Calculated properties

- InAlAs₂ (P3m1, No. 156), +2.4% uniaxial strain along [0001]: PBEsol lattice parameter a 4.128 angstrom, c lattice constant 27.99 angstrom, volumetric mass density 4.691 g/cm^3, mean nearest-neighbour (NN) spacing 2.530 angstrom, shortest center-to-vertex distance in the Al coordination polyhedron 2.489 angstrom, maximum distance from Al to its first-shell neighbors 2.517 angstrom
- ErFe2Co2B (Cmm2): PBE lattice parameter a 5.050 angstrom, b lattice parameter 8.576 angstrom, c lattice constant 6.938 angstrom
- NaMnTlO₃ (Fddd, No. 70): PBE+U lattice parameter a 6.708 angstrom, b lattice parameter 9.385 angstrom, c lattice constant 19.74 angstrom
- Hf3Mo3C2N4 (P3m1), -0.75% biaxial strain in the (11-20) plane: LDA lattice parameter a 2.957 angstrom, c lattice constant 16.82 angstrom, volumetric mass density 11.70 g/cm^3, mean nearest-neighbour (NN) spacing 2.190 angstrom, shortest center-to-vertex distance in the C coordination polyhedron 2.157 angstrom, maximum distance from C to its first-shell neighbors 2.288 angstrom
- BiCl3 (Pm-3m): PBEsol lattice parameter a 5.371 angstrom, volumetric mass density 3.379 g/cm^3, mean nearest-neighbour (NN) spacing 2.686 angstrom, shortest center-to-vertex distance in the Cl coordination polyhedron 2.686 angstrom, maximum distance from Cl to its first-shell neighbors 2.686 angstrom [measured: BiCl3 (phase not stated): density 4.75 g/cm³ (298 K)]
- C54-TiSi₂, -2% uniaxial strain along [001]: PBE lattice parameter a 4.831 angstrom, b lattice parameter 8.276 angstrom, c lattice constant 8.386 angstrom, volumetric mass density 4.122 g/cm^3, mean nearest-neighbour (NN) spacing 2.510 angstrom, shortest center-to-vertex distance in the Si coordination polyhedron 2.503 angstrom [measured: TiSi2 (Fddd): a = 4.8, b = 8.268, c = 8.552 Å (diffraction, on the paper's own axes); unstrained TiSi2 (orthorhombic, Fddd): density 3.9 g/cm³]
- rutile NbO2 (P42/mnm), at 4 GPa: r2SCAN lattice parameter a 4.921 angstrom, c lattice constant 2.872 angstrom, volumetric mass density 5.963 g/cm^3, mean nearest-neighbour (NN) spacing 1.992 angstrom, shortest center-to-vertex distance in the Nb coordination polyhedron 1.992 angstrom, maximum distance from Nb to its first-shell neighbors 2.068 angstrom [measured: NbO2 (rutile type, P42/mnm) at ambient pressure: density 5.9 g/cm³; NbO2 (rutile, P42/mnm) at ambient pressure: a = 4.84 Å]
- NiAl₇ (Cmmm, No. 65): PBE lattice parameter a 7.670 angstrom, b lattice parameter 11.62 angstrom, c lattice constant 2.780 angstrom, volumetric mass density 3.320 g/cm^3, mean nearest-neighbour (NN) spacing 2.631 angstrom, shortest center-to-vertex distance in the Al coordination polyhedron 2.583 angstrom